Computed values

| Crystal | Symmetry | Method | Remark | Formation energy from the elements [eV atom⁻¹] | observed |
|---|---|---|---|---|---|
| EuLi2GeS4 | I-42m, #121 | vdW-DF-cx | - | -1.30 | - |
| CaTe2O5 | P21/c | GGA-PBE | - | -1.63 | - |
| rock-salt SrTe | - | HSE06, corrected for spin-orbit coupling | - | -1.95 | - |
| AgPdI3O9 | P-1, #2 | r2SCANh | - | -0.28 | - |
| In6S7 | P21/m, #11 | rev-vdW-DF2 | - | -0.58 | - |
| type-I clathrate K4Si23 | - | AM05 | - | -0.04 | - |
| sulvanite-type NbCu3Se4 | - | BLYP | - | -0.58 | - |
| La5Si3 | I4/mcm, #140 | LDA | - | -0.62 | - |
| InHg7S6Cl5 | P-1, #2 | r2SCAN+D3 | - | -0.62 | - |
| L12 Pd3Y | Pm-3m, #221 | revPBE+D3 | - | -0.87 | formation enthalpy = -316 kJ/mol (give or take 0.067, by direct synthesis calorimetry) |
| MnP-type CrAs | - | rev-vdW-DF2 | - | -0.19 | - |
| CuSr2O2Br2 | I4/mmm, #139 | GGA-PBEsol | - | -1.99 | - |
| forsterite (Mg2SiO4) | Pnma, #62 | rev-vdW-DF2 | - | -2.98 | formation enthalpy = -2178 kJ/mol, or -3.225 eV/atom (forsterite, 298 K) |
| ZrGeO4 | I41/a, #88 | SCAN | - | -2.81 | - |
| Cs2Hg3I8 | Cm | PBE0 | it relaxed far from the starting structure | -0.86 | - |
| AlInP2 | I-42d, #122 | r2SCANh | - | -0.59 | - |